Computed values

At the MACE-MPA-0 (machine-learned potential) level, Y4Ag3AuTe2 [Imm2] shows a volume of 26.9 Å³ per atom. At the DFT-PBEsol level, ordered Na0.75Li1.25S [Pm, monoclinic] shows a volume of 17.6 Å³ per atom. At the BEEF-vdW level, TaFeNi2 [I4/mmm, tetragonal] shows a volume of 12.7 Å³ per atom. At the DFT (r2SCAN) level, Li3Hf2ZrSe6 [P-31m, trigonal] shows a volume of 20.0 Å³ per atom. In the lab, ZrO2 (P21/c) shows a volume of 11.73 Å³/atom (298 K, diffraction). At the hybrid DFT (HSE06) level, anatase-type ZrO2 shows a volume of 14.2 Å³ per atom. Experiment gives unstrained Si (Fd-3m) a volume of 20.02 Å³/atom (300 K, diffraction). According to spline MEAM (force field), bct Si [I4/mmm] (-0.75% uniaxial strain along [001]) has a volume of 20.7 Å³ per atom. According to hybrid DFT (HSE06), Sc2PdCu [P4/mmm, tetragonal] has a volume of 17.7 Å³ per atom. Experimentally, unstrained Ta2Co (I4/mcm) has a volume of 15.49 Å³/atom (diffraction). According to PET-OMAD-S (machine-learned potential), Ta2Co [I4/mcm] (+1% biaxial strain in the (110) plane) has a volume of 15.2 Å³ per atom. At the DFT (r2SCAN) level, Ta5Pt3 [Cmmm, orthorhombic] shows a volume of 16.7 Å³ per atom. At the SevenNet-0 (machine-learned potential) level, ZnRhF6 [R-3, rhombohedral] (under biaxial strain of +1.6% in the (0001) plane) shows a volume of 13.7 Å³ per atom. At the vdW-DF3-opt1 level, ordered Rb2Se0.5Te0.5 [R-3m, rhombohedral] (under biaxial strain of -1.2% in the (11-20) plane) shows a volume of 44.8 Å³ per atom. According to hybrid DFT (HSE06), Pb2Fe2OS2F2 [I4/mmm] (at 6 GPa) has a volume of 15.7 Å³ per atom.